Calculations on In3Ga3P5As in Cm, no. 8 (superlattice, 1/1 stacking) with r2SCAN0 yield a computed energy gap of 2.44 eV.

Calculations on NiCuAl2 in P4/mmm with PET-OMat-S (machine-learned potential) yield a VRH shear modulus G of 55.76 GPa, an isotropic Young's modulus in the Voigt–Reuss–Hill (VRH) scheme of 147.3 GPa, a second-order elastic constant C11 of 170.2 GPa, a second-order elastic constant C12 of 123.0 GPa, a second-order elastic constant C13 of 121.2 GPa and a second-order elastic constant C33 of 162.9 GPa.

With rSCAN, we obtain for In2O3 in P-3m1 a computed energy gap of 1.27 eV. Experiment gives In2O3 (Ia-3) a band gap of 2.6 eV.

Calculations on GdC in Fm-3m, no. 225 with WC yield a maximum atom-resolved spin moment of 6.904 μB.

With MACE-MPA-0 (machine-learned potential), we obtain for Y2MnNiCo2 in Pmna, no. 53 (superlattice, 2/2 stacking) a formation energy of -0.20 eV per atom.

Calculations on Mg2SeSO2 in R3m, no. 160 (superlattice, 2/2 stacking) with PBEsol yield an atomic volume of 15.3 Å³/atom.

With LDA, we obtain for a freestanding sheet of ordered In0.5Ga0.5S (2L, θ = 180°, S-over-hollow registry) (remark: doubtful) a conduction band minimum below the vacuum level of 4.57 eV.

Calculations on SnGeSi6 in P3m1 (1 + 1 superlattice) with PBE yield a density ρ of 3.319 g/cm3, a mean nearest-neighbour (NN) spacing of 2.410 Å, a unit-cell edge length a of 3.973 Å, a unit-cell parameter c of 13.17 Å, an average nearest-neighbor distance around Ge (CN = 4) of 2.436 Å and an average nearest-neighbor distance around Sn (CN = 4) of 2.548 Å.

With PBE, we obtain for Fe2CoRhN in P4/mmm (1 + 1 superlattice) a formation energy of 0.02 eV per atom.

With SevenNet-l3i5+D3(BJ) (machine-learned potential), we obtain for a freestanding sheet of ordered AlSe0.5S0.5 (2L, parallel, top-layer Se over bottom-layer S) a bilayer E_bind per unit area of 0.146 J/m2.

With r2SCAN, we obtain for Ni2SnBi in P-3m1, no. 164 (superlattice, 4/4 stacking) a density ρ of 10.23 g/cm3, a mean nearest-neighbour (NN) spacing of 2.598 Å, a unit-cell edge length a of 4.020 Å, a unit-cell parameter c of 20.66 Å, an average nearest-neighbor distance around Bi (CN = 6) of 2.679 Å and an average nearest-neighbor distance around Sn (CN = 6) of 2.633 Å.

Calculations on 4H-Ag in P63/mmc with PBEsol (remark: doubtful) yield a DOS near E_F (about ±0.4 eV) of 0.278 states/eV per atom.

Calculations on MgAu3 in P63/mmc, no. 194 with r2SCAN yield an atomic volume of 17.3 Å³/atom. In the lab, MgAu3 (Cmcm) shows a volume of 16.92 Å³/atom (diffraction).

With PW91, we obtain for Cs2CdPbF6 in R-3m (2 + 2 superlattice) a computed energy gap of 3.29 eV.

With PBE, we obtain for ordered SiTe0.5S1.5 in C2, no. 5 an average nearest-neighbor distance around Si (CN = 3) of 2.164 Å.

Calculations on a freestanding sheet of AsSbSe2Te (double layer, interlayer rotation 180°, Se at the Te top site) with PBE+D3 (remark: doubtful) yield an E_vac − E_VBM of 5.02 eV.